First-principles data

compound, symmetry, system, theory, remark, result, experimental value
CuNbO3F, P-1, (110) surface, r2SCAN+U, -, ionization potential (IP) 8.5 eV, -
double perovskite LiBa2ReO6, -, -, hybrid DFT (HSE06), -, calculated band gap 3.2 eV, -
orthorhombic Nd3ZnO, Cmcm, (1 3 0)-oriented surface, r2SCAN+rVV10, -, E_surf 1.1 J/m², -
TaPd6Ag, P4/mmm, (113) surface, DFT (r2SCAN), -, E_surf 1.7 J/m², -
orthorhombic Ca3Ni4As4, Immm, "(0 0 1)-oriented surface, slab: large", RPBE, -, ΔE_C (RPBE) 3.085 eV, -
Mn3GaC, Pm-3m, -, DFT (r2SCAN), -, net spin moment 0.0 Bohr magnetons per atom, "saturation moment per atom = 0.6622 μB (powder, in a saturating field, 4.2 K, high-field magnetisation)"
monoclinic Sc6AsS3, P2_1/m, -, DFT (r2SCAN), -, volume per atom 20 A^3/atom, -
hexagonal BaZn(BO3)F, P-6, -, DFT (r2SCAN), -, ΔH_f -2.8 eV per atom, -
cubic GdPb3, Pm-3m, (1 1 1)-oriented surface, RPBE, -, ΔE_H (RPBE) 0.45 eV; OH adsorption energy (RPBE) -0.87 eV; H adsorption energy minus OH adsorption energy (RPBE) 1.33 eV, -
orthorhombic Sc2Co5B4, Pbam, (1 0 0)-oriented surface, DFT (r2SCAN), -, E_vac − E_F 3.9 eV, -
orthorhombic ZrNbSb, Pnma, -, DFT (r2SCAN), -, net spin moment 0.0 Bohr magnetons per atom, -
Pd4SiSb, Pnma, -, DFT (r2SCAN), -, calculated band gap 0.0 eV, -
orthorhombic Pb8Ti7GeO32, Fmm2, -, hybrid DFT (HSE06), -, ΔH_f -1.8 eV per atom, -
tetragonal BaMgBiF, P4/nmm, -, r2SCAN+rVV10, -, density 6.13 g cm⁻³; formation energy with respect to competing phases -22 meV/atom; atomisation energy per atom 3.98 eV per atom, -
orthorhombic MgIrGe, Pnma, (1 0 1)-oriented surface, DFT (r2SCAN), -, E_surf 1.2 J/m², -
Sc2Co12P7, P-6, (12-31) surface, DFT (r2SCAN), "on the CoP2 side of (12−31), N next to Sc, H to Co", NH3 dissociation barrier relative to the adsorbed molecule at the r2SCAN level 0.71 eV; TS energy for NH3 bond scission calculated with the r2SCAN meta-GGA -0.466 eV, -
alpha-BaZn2As2, Pnma, -, hybrid DFT (HSE06), -, calculated minimum direct band gap 0.73 eV, -
Au2Cd3, P-3m1, -, DFT (r2SCAN), -, density 11.45 g cm⁻³; formation energy with respect to competing phases -8 meV/atom; atomisation energy per atom 2.23 eV per atom; DOS at E_F 0.33 per eV per atom, -
C40 NbSi2, -, -, DFT (PBEsol), -, shear modulus of elasticity 149 GPa; Young's modulus 354 GPa, "shear modulus = 153.2 GPa (single crystal, resonant ultrasound spectroscopy), Young's modulus = 362.8 GPa"
rhombohedral Fe2Co2Ge, R-3m, (01-15)-oriented surface, RPBE, -, ΔE_O (RPBE) -0.345 eV, -
orthorhombic Ba4SbCl5, Immm, -, hybrid DFT (HSE06), -, calculated band gap 1.9 eV, -
cubic PtGaSn, F-43m, -, r2SCAN+rVV10, -, shear modulus of elasticity 28 GPa; Young's modulus 79 GPa, -
cubic Pa2Ir6B, Fm-3m, -, r2SCAN+rVV10, -, shear modulus of elasticity 73 GPa; Young's modulus 202 GPa, -
orthorhombic Mg2GeO4, Imma, -, DFT (r2SCAN), -, density 4.26 g cm⁻³; formation energy with respect to competing phases 52 meV/atom; atomisation energy per atom 5.18 eV per atom, "Mg2GeO4 (olivine, Pnma): density = 4.029 g/cm³ (single crystal, 298 K)"
Ge5Te6, P-31c, -, DFT (r2SCAN), -, net spin moment 0.0 Bohr magnetons per atom, -
LaSbS3, Pnma, -, DFT (r2SCAN), -, volume per atom 24 A^3/atom, -
monoclinic Y3ZrO6, P2_1/m, -, DFT (r2SCAN), -, shear modulus of elasticity 57 GPa; Young's modulus 151 GPa, -
rutile GeO2, P42/mnm, -, "derived from HSE06, and from the study of self-trapping (r2SCAN+rVV10, with the carrier's self-interaction removed), with any spin-orbit correction", -, "calculated bandgap with any SOC correction, minus the depth of the hole polaron level 3.13 eV", -
rock-salt TiN, Fm-3m, -, "r2SCAN, at 300 K with vibrations", -, V(300 K) from r2SCAN with phonon contributions 9.58 A^3/atom, volume = 9.49 Å³/atom (diffraction)
Pb2Zr3O8, C2/m, -, DFT (r2SCAN), -, volume per atom 16 A^3/atom, -
tetragonal Zr3GeO8, I-42m, -, r2SCAN+rVV10, -, volume per atom 11 A^3/atom, volume = 10.91 Å³/atom (diffraction)
huebnerite MnWO4, -, -, r2SCAN+rVV10, -, ΔH_f -2.3 eV per atom, "formation enthalpy = -1305 kJ/mol (monoclinic, 298 K)"